At the r²SCAN level, stannite Cu2MnSnS4 (I-42m) (+1.5% biaxial strain in the (001) plane) shows a net spin moment of 0.62 μB/atom. Experimentally, unstrained Cu2MnSnS4 (I-42m) has a saturation moment per atom of 0.5875 μB (in a saturating field, 1.4 K, vibrating-sample magnetometry).
At the PET-OMAD-S (machine-learned potential) level, 1T-niobium(IV) telluride (#164) (remark: doubtful: it includes the strain energy of another functional's geometry) shows a ΔH_f of -0.43 eV per atom.
According to rSCAN, V2W3N5 (#187) has a volume per atom of 9.5 Å³ per atom.
According to HSE03, a two-dimensional crystal of ordered W0.5Mo0.5S2 has a calculated minimum direct energy gap of 2.194 eV.
At the EAM (force field) level, Fe3PtNi4 (P4/mmm) (+1% uniaxial strain along [001]) shows an E_strained − E_unstrained of 0.298 meV atom⁻¹ and a σ_uniaxial (tensile > 0) of 0.873 GPa.
At the LDA level, SnGe2N4 (#74) ((001)-plane biaxial strain: -0.75%) shows an electron effective mass of 0.13 m0.
At the GGA-PBEsol level, YTiO3 (#221) shows a volume per atom of 11.3 Å³ per atom. Experimentally, YTiO3 (Pnma) has a volume of 11.47 Å³/atom (127 K, diffraction).
According to r²SCAN, γ-titanium monohydride (#131) has a lowest optical-branch frequency at the BZ center (negative for an imaginary mode) of 205.2 1/cm.
At the PBE+D3 level, Mg3PAs (#25) shows a VRH shear modulus G of 29.27 GPa and a VRH Young's modulus of 74.26 GPa.
According to GGA-PBEsol, ordered Ta0.75Nb0.25Co2 (#160) (alternating spin-up and spin-down (11-20) planes) (remark: doubtful) has a net spin moment of 0.00 μB/atom.
According to PBEsol+D3, AuAg5Cl6 (R3) (remark: doubtful: it includes the strain energy of another functional's geometry) has a ΔH_f of -0.25 eV per atom.
According to GGA-PBEsol, Y3Sc2InN6 (Cm) has an electron effective mass of 0.31 m0.